First-principles data

At the GGA-PBEsol level, Hf4PdHg (space group P4/mmm) shows an energy of formation of -0.37 eV/atom.
According to r2SCANh, Cu2ZnSnS2Te2 (space group Fmm2) has a calculated band gap of 0.43 eV.
According to SevenNet-l3i5 (machine-learned potential), MnCo2In3 (space group Cmmm) has a shear modulus (Hill average) of 35.70 GPa, a Young's modulus (Hill average) of 93.99 GPa, a Poisson's ratio (Hill average) of 0.316, a longitudinal speed of sound in a polycrystal of 4.119 km/s, a transverse speed of sound in a polycrystal of 2.135 km/s and an elastic Debye temperature of 270.1 K.
According to optPBE-vdW, Pb2Mn2S3Te (space group Pm) has a net moment of 0.00 μB/atom.
At the optB88-vdW level, BaIn2 (space group P6/mmm) shows a volume of 35.8 Å³/atom.
At the GGA-PBEsol level, nickel digermanide (space group Fm-3m) shows a highest zone-centre vibration of the computed cell of 238.7 cm⁻¹.
At the PET-MAD-S 1.6 (machine-learned potential) level, Cs5AgBr4 (space group I4/mmm) (remark: without LO-TO splitting) shows a top optical phonon of 90 cm-1.
According to r2SCAN meta-GGA, Zr2InAlC (space group P4/mmm) has a resistivity times mean free path, ρλ (along c) of 10.27 10⁻¹⁶ Ω m².
Experiment gives ZnO (P63mc) a volume of 11.90 Å³/atom (298 K, diffraction). At the AM05 level, wurtzite zinc monoxide (space group P63mc) shows a volume of 11.9 Å³/atom.
At the DFT-LDA level, CaCoMnGe2 (space group I-4m2) ((001) in-plane biaxial strain of +1.5%, no out-of-plane cell relaxation) shows a density of states within about 0.2 eV of the Fermi level of 0.701 states/eV per atom, a spin polarisation near the Fermi level of -40.50 % and a largest spin moment on one atom of 2.196 μB.
At the DFT-LDA level, titanium monosulphide (space group P-6m2) shows a density of states within about 0.4 eV of the Fermi level of 0.372 states/eV per atom.
At the SevenNet-0 (machine-learned potential) level, PbSnSSe (space group R3m) (remark: without LO-TO splitting) shows a top optical phonon of 177 cm-1.
According to r2SCAN+rVV10, MgNi2Cu3 (space group P6/mmm) has an energy of formation of 0.03 eV/atom.
At the vdW-DF-cx level, ScTi5 (space group P-62m) shows a density of states within about 0.2 eV of the Fermi level of 1.029 states/eV per atom.
At the r2SCAN meta-GGA level, GaAl2N3 (space group P3m1) (-1% axial strain in the [0001] direction) shows a mean transverse strain of 0.164 %.
At the r2SCAN meta-GGA level, InGaAl4P2As4 (space group Cm) ((100) in-plane biaxial strain of +1%) shows a lowest optical phonon at the zone centre (negative if imaginary) of 71.51 cm⁻¹, a mean electronic relative permittivity of 8.843 and a long-wavelength refractive index (mean over directions) of 2.974.
According to DFT-LDA, BaCd2O3 (space group Immm) has an elastic Debye temperature of 305.0 K.
At the r2SCAN meta-GGA level, HfPdTe4 (space group P-3m1) shows a density of 7.388 g/cm³, a mean distance to the nearest neighbour of 2.793 Å, a lattice constant a of 4.013 Å, a lattice constant c of 12.82 Å and a mean distance from the Hf site to its 6 nearest neighbours of 2.894 Å.
According to HSE06 hybrid DFT, TiB (space group Pnma) has a lowest optical phonon at the zone centre (negative if imaginary) of 266.0 cm⁻¹.
At the HSE06 hybrid DFT level, rubidium auride (space group Fm-3m) shows a calculated band gap of 2.77 eV.
At the LAK level, ZrCuGe (space group P63/mmc) shows a density of states within about 0.2 eV of the Fermi level of 0.359 states/eV per atom.
According to GGA-PBEsol, ScZrRuCo (space group P4mm) ((100) in-plane biaxial strain of -1.2%) has a volume of 15.5 Å³/atom.
According to r2SCAN meta-GGA, wolframite-type indium orthovanadate has a shortest distance from In to its first shell of neighbours of 2.080 Å and a longest distance from In to its first shell of neighbours of 2.298 Å.
At the HSE06 hybrid DFT level, Cs2CaZn2Se3S (space group Cm) shows a calculated band gap of 2.95 eV.
At the PET-OMat-S (machine-learned potential) level, Ti2Pt2GaSb (space group I-42d) shows a lowest optical phonon at the zone centre (negative if imaginary) of 87.61 cm⁻¹, a mean lattice thermal conductivity at 300 K of 13.12 W/(m K), a lattice thermal conductivity across the c axis at 300 K of 13.65 W/(m K), a lattice thermal conductivity along the c axis at 300 K of 12.05 W/(m K) and a mean lattice thermal conductivity at 300 K with a single isotope of each element of 13.27 W/(m K).
According to GGA-PBEsol, TeO3 (space group R-3c) (-4.5% biaxial strain in the (11-20) plane) has a static permittivity of 14.2.
At the PBEsol+DMFT level, FeBe3 (space group P4/mmm) (ε = +1.6% along [110], all other strain components zero) (remark: not the ground state) shows a largest lasting moment of a d shell in the paramagnet of 0.820 μB, a largest instantaneous moment of a d shell of 1.690 μB and a mass enhancement of the quasiparticles of 2.433.
At the SevenNet-0 (machine-learned potential) level, TiNbSi3C5 (space group P3m1) shows a shear modulus (Hill average) of 70.93 GPa, a Young's modulus (Hill average) of 189.8 GPa, an elastic constant C11 of 310.1 GPa, an elastic constant C12 of 132.9 GPa, an elastic constant C13 of 145.4 GPa and an elastic constant C33 of 290.3 GPa.
At the r2SCAN+rVV10 level, InGa2AlSb4 (space group Cm) shows a mean electron mass of 0.04 m_e.
At the TPSS level, Hf2CAs (space group R3m) shows an energy of formation of -1.04 eV/atom.
At the GGA-PBEsol level, GeSnSTe (space group C2/m) shows an energy of formation of -0.26 eV/atom.
At the r2SCAN0 level, Mg2AgInSe4 (space group I-42m) (at 3 GPa) shows a calculated band gap of 3.28 eV.